Simulation summary

Calculations on KLaRu2O6 (P4/mmm) with GGA-PBE (remark: doubtful) yield a near-E_F spin polarization of 12.67 % and a largest on-site spin moment of 0.337 μB. With optB88-vdW, we obtain for In4PAs3 (No. 160) a calculated band gap of 0.00 eV. With PET-OMAD-S (machine-learned potential), we obtain for W2Ta3 (No. 69) (in the W2Mo3 lattice) a lowest optical-branch frequency at the BZ center (negative for an imaginary mode) of 57.57 cm-1. Calculations on Sr3VCrO6 (C2/c) with PBE+U yield a net magnetic moment μ of 0.09 μ_B/atom. With r2SCAN+D3(BJ), we obtain for GaB3N2P2 (No. 8) a volume of 12.2 Å^3/atom. With optB88-vdW, we obtain for Pt7Si4 (No. 44) (pressurized to 8 GPa) an electronic density of states near the Fermi level (within about 0.4 eV) of 0.326 states/eV per atom. Calculations on NiVAsO6 (No. 9) with r2SCAN+rVV10 (remark: doubtful: it includes the strain energy of another functional's geometry) yield a ΔH_f of -1.77 eV per atom. With PET-OMAD-S (machine-learned potential), we obtain for HfSi2O6 (No. 21) a volume of 16.9 Å^3/atom. Experimentally, Si0.5Ge0.5 (diamond-type random alloy, Fd-3m) has a highest zone-centre phonon of 490 cm⁻¹ (film, 300 K, Raman scattering). With GGA-PBE, we obtain for SiGe (No. 51) (+1.2% isotropic strain within the (100) plane) (remark: without LO-TO splitting) a highest-frequency Γ mode without LO–TO splitting of 461 cm-1. Calculations on zinc-blende CdTe (F-43m) (-4.5% uniaxial strain along [111]) with Stillinger-Weber (force field) yield a ΔE vs. the undeformed cell of 9.671 meV atom⁻¹ and a uniaxial stress (+ tensile, − compressive) of -1.959 GPa. With r²SCAN, we obtain for InGa2Al3N6 (No. 157) a c33 of 375.7 GPa, a c44 of 94.55 GPa, a Poisson's ratio ν_H in the Hill approximation of 0.265, an empirically estimated Vickers hardness of 16.31 GPa, a polycrystalline longitudinal sound velocity of 8.181 km/s and a transverse elastic wave velocity in the polycrystal of 4.629 km/s. With PBE+U, we obtain for K6Mn2O5 (No. 136) a net magnetic moment μ of 0.00 μ_B/atom. Experiment gives unstrained LaCl3 (P63/m) a band gap of 7.0 eV. Calculations on hexagonal lanthanum chloride (+3.6% isotropic strain within the (0001) plane) with GW (G₀W₀@PBE) yield a calculated band gap of 6.92 eV. With r²SCAN, we obtain for WN (tungsten mononitride) (No. 186) an electronic density of states near the Fermi level (within about 0.2 eV) of 0.663 states/eV per atom and an avg. Fermi velocity v_F of 4.030 10⁵ m/s. With GGA-PBE, we obtain for LuMnGe2 (No. 65) a largest on-site spin moment of 2.030 μB. With RPBE+SOC, we obtain for a 2D sheet of WMo2S6 (biaxially strained in plane by +2.4%) a harmonic mean of the directional hole effective masses of 2.245 m_0.